DFT results

## tetragonal Fe<sub>6</sub>PtNi (P4/mmm)
MACE-MPA-0 (machine-learned potential) results
remark: without LO-TO splitting
highest zone-center phonon frequency: 258 cm-1

## rhombohedral CsLiNb<sub>2</sub>S<sub>6</sub> (R32)
MACE-MPA-0 (machine-learned potential) results
volume: 22.4 Å³/atom

## CuAu-ordered GaAlAs<sub>2</sub> (P-4m2), +2% uniaxial strain along [001], other dimensions held
PBE+D3(BJ) results
calculated smallest direct gap: 0.876 eV

## rhombohedral Ru<sub>4</sub>CSi<sub>3</sub> (R3)
MACE-MPA-0 (machine-learned potential) results
formation energy: -0.23 eV/atom

## monoclinic BaMgOSe (Pm)
DFT (PBE) results
remark: doubtful: the result may have an error that comes from the set-up or the analysis
mean distance from the Mg site to its first shell of neighbours: 2.181 Å

## trigonal TiMoC (P3m1)
DFT (PBE) results
volume: 12.6 Å³/atom

## orthorhombic TiNbMo<sub>2</sub> (Imm2), +0.8% biaxial strain in the (001) plane
DFT (LDA) results
density of states within about 0.2 eV of the Fermi level: 0.885 states/eV per atom

## monoclinic SnSi<sub>2</sub>O<sub>6</sub> (C2)
revTPSS results
remark: doubtful
hole mass (harmonic mean over directions): 2.893 m_e

## orthorhombic Si<sub>4</sub>C<sub>3</sub>Ge (Amm2), +2% uniaxial strain along [001]
DFT (r2SCAN) results
volume: 12.7 Å³/atom

## hexagonal NiPt (P-6m2), +2.4% uniaxial strain along [0001]
vdW-DF-C09 results
volume: 13.3 Å³/atom

## tetragonal CsRbSn<sub>2</sub>Cl<sub>6</sub> (P4/mmm)
DFT (PBEsol) results
density: 3.326 g/cm³
mean distance to the nearest neighbour: 2.972 Å
lattice constant a: 5.505 Å
lattice constant c: 11.01 Å
mean distance from the Sn site to its 6 nearest neighbours: 2.753 Å

## hexagonal boron arsenide (BAs) (P6<sub>3</sub>/mmc)
rev-vdW-DF2 results
volume: 18.4 Å³/atom
expt.: BAs (F-43m): volume = 13.63 Å³/atom (diffraction)